r2SCANh gives PbCu16In8B7Se31Br in P1 a net moment of 0.0 μB/atom.
PBEsol gives CdSnF4 in C2/c, no. 15 a density of 5.64 g/cm³ and an energy above competing phases of 23 meV/atom.
r2SCAN+U predicts that copper aluminate in P4_122, no. 91 has a density of 4.59 g/cm³. Measurements on CuAl2O4 (Fd-3m) find a density of 4532 kg/m³ (293 K).
PBEsol gives LiZr2Nb2Ge2O in P4/nmm, no. 129 a volume of 17 Å³/atom.
HSEsol predicts that Cs2HfO2(O2) in C2/c, no. 15 has a volume of 19 Å³/atom.
G0W0 with spin-orbit coupling gives Hg3AlAsSF4 in P3m1, no. 156 a computed band gap of 1.9 eV.
r2SCAN gives K2Nb5O8 in P4mm (remark: the magnetic order is undecided) a net moment of 0.1 μB/atom.
r2SCAN predicts that K2CeY2Zr2O10 in I4/mmm has a mean surface energy of the equilibrium shape of 0.53 J/m², a share of the equilibrium shape on its main form of face of 59 %, a flatness of the equilibrium shape of 3.46, an elongation of the equilibrium shape of 1, a sphericity of the equilibrium shape of 0.71 and a formation energy of a 5 nm particle of -3.315 eV per atom.
r2SCAN+rVV10 gives NaAcS2 in R-3m a shear modulus of 24 GPa and a Young's modulus of 59 GPa.
LDA predicts that ThNiRhAl2 in P4/nmm, no. 129 has a shear modulus of 45 GPa and a Young's modulus of 121 GPa.
r2SCAN gives Mg3V7C8 in I4/m a volume of 11 Å³/atom.
HSE06 predicts that monoclinic digallium triselenide has a computed band gap of 2.1 eV. In experiments on it, the band gap is 1.96 eV (β, 300 K, indirect, electroabsorption).
HSE06 predicts that MgGeN2 in I-42d has a computed band gap of 3.9 eV. Experiment gives MgGeN2 (Pna21) a band gap of 4.28 eV (film, optical transmittance).
band alignment in G0W0 (on r2SCAN's bands) predicts that the (101) surface plane of Cs2HfI4Cl2 in I4/mmm, no. 139 (against: water) (remark: about 0.3 eV more on a face of like energy; the crystal distorts in a learned potential) has a margin for making oxygen at pH 7 by G0W0 of 1.89 eV.
r2SCAN predicts that Ti2NiAg2 in I4/mmm, no. 139 has a shear modulus of 43 GPa and a Young's modulus of 116 GPa.
r2SCAN+U gives Sr6CuFe2WO14 in C2 a density of 5.96 g/cm³, an energy above competing phases of 29 meV/atom and a states at Fermi level of 0.10 per eV per atom.
r2SCAN predicts that ThTc in Cmcm has an energy of formation of 0.0 eV/atom.
HSE06+D3 gives Cs2AlAsS in C2/m, no. 12 a computed band gap of 2.9 eV.
G0W0 from r2SCAN, with the vacuum from r2SCAN gives the (21-34) surface plane of Sc3AlO6 in R-3, no. 148 an ionisation energy by G0W0 at the most stable face of 7.57 eV and an electron affinity by G0W0 at the most stable face of 0.31 eV.
r2SCAN gives MgHf3C2 in P63/mmc a net moment of 0.0 μB/atom.
r2SCAN+rVV10 predicts that Ag3InF6 in P-31c, no. 163 has an electrons' distance to the next band at their edge of 2.37 eV, a holes' least distance to the next band, among the states near their edge of 0.00 eV, a hole mass in the lightest direction of 10.02 mₑ, a distance from the holes' edge to the other spin's of 0.00 eV and a holes' distance to the next band at their edge of 0.00 eV.
r2SCAN predicts that Be2SnSiN4 in Pc has a volume of 10 Å³/atom.
G0W0 from r2SCAN predicts that Cs6ZnAs2Se in R-3m has a computed band gap by G0W0 of 2.00 eV.
r2SCAN gives Zr2Fe3Ni in P6_3/mmc, no. 194 an energy of formation of -0.2 eV/atom.